According to r2SCAN, In4SnS8 (R3m) has a calculated widest gap near the Fermi level of 0.876 eV and a calculated gap between filled and empty levels of 0.876 eV. In experiments on In4SnS8 (cubic, Fd-3m), the optical gap is 2.08 eV (powder, 298 K, diffuse reflectance Tauc plot).
According to HSE06@PBE, a neutral S antisite on the Se site in PbCdSSe (R3m) (cell size N_atoms = 28) has a calculated widest gap near the Fermi level of 1.317 eV and a calculated gap between filled and empty levels of 1.317 eV.
According to LDA, ordered W0.5Mo0.5Se1.5Te0.5 (P3m1) has a calculated widest gap near the Fermi level of 0.723 eV and a calculated gap between filled and empty levels of 0.723 eV.
At the HSEsol level, a neutral Bi-site vacancy in rhombohedral BiFeO3 (cell size N_atoms = 30) shows a calculated widest gap near the Fermi level of 0.609 eV, a calculated gap between filled and empty levels of 0.000 eV, a net spin moment of the cell of 1 μB and a largest spin moment on one atom of 4.112 μB.
According to PBE+D3, chalcopyrite LiInSe2 (I-42d) has a calculated widest gap near the Fermi level of 1.725 eV and a calculated gap between filled and empty levels of 1.725 eV. In the lab, LiInSe2 (orthorhombic, Pna21) shows a band gap of 2.86 eV (direct).
At the PBEsol level, Te11Se (P1) shows a calculated widest gap near the Fermi level of 0.404 eV and a calculated gap between filled and empty levels of 0.404 eV.
At the LAK level, a neutral Se-site vacancy (site 1 of 2) in Zn3S2Se (P3m1) (cell size N_atoms = 36) shows a calculated widest gap near the Fermi level of 2.260 eV and a calculated gap between filled and empty levels of 2.260 eV.
At the PBEsol level, a neutral Sc-site vacancy in ScCu3Se3 (R-3) (cell size N_atoms = 28) shows a calculated widest gap near the Fermi level of 0.553 eV and a calculated gap between filled and empty levels of 0.000 eV.
According to HSE06@PBE, ordered SnS0.5Se1.5 (P3m1) has a calculated widest gap near the Fermi level of 1.218 eV and a calculated gap between filled and empty levels of 1.218 eV.
According to HSE06, a neutral Br self-interstitial in CrBr3 (R-3) (cell size N_atoms = 32) has a calculated widest gap near the Fermi level of 1.859 eV, a calculated gap between filled and empty levels of 1.859 eV, a net spin moment of the cell of 23 μB and a largest spin moment on one atom of 3.071 μB. When undoped CrBr3 (R-3) is measured, the optical gap is 1.48 eV (1.6 K, photoluminescence).
At the LDA level, O substituting for N (site 4 of 6) in Al3B5N8 (Cm) (1 in 16) shows a calculated widest gap near the Fermi level of 2.060 eV and a calculated gap between filled and empty levels of 0.000 eV.
At the PBE level, a S-on-F substitution (1-fold site) in TlAlF4 (I4/mcm) (site fraction 1/16) shows a calculated widest gap near the Fermi level of 2.165 eV and a calculated gap between filled and empty levels of 0.000 eV.
At the PBEsol level, a Sn-on-Ga substitution in ordered Ga0.25Al0.75N (P-42m) (1-in-4 doping, with -3% equibiaxial strain parallel to (001)) shows a calculated widest gap near the Fermi level of 2.966 eV and a calculated gap between filled and empty levels of 0.000 eV. As measured, Ga0.25Al0.75N (alloy, P63mc) has a band gap of 5.2 eV (film, doped, 295 K, photoluminescence).
According to PBEsol, a Br-on-O substitution (2-fold site) in ordered K1.5Na0.5CrO4 (P-3m1) (doped with 4.17% bromine) has a calculated widest gap near the Fermi level of 2.627 eV and a calculated gap between filled and empty levels of 0.000 eV.
At the PBE level, a sheet of Pt4SSe7 shows a calculated widest gap near the Fermi level of 1.392 eV and a calculated gap between filled and empty levels of 1.392 eV.
According to TASK, a neutral Ga antisite on the P site in zinc-blende GaP (F-43m) (cell size N_atoms = 32) (remark: doubtful: the moment doesn't fit the electron count, so bands are partly filled on this k-mesh) has a calculated widest gap near the Fermi level of 1.678 eV and a calculated gap between filled and empty levels of 0.000 eV. In experiments on undoped GaP (cubic, F-43m), the band gap is 2.26 eV (300 K).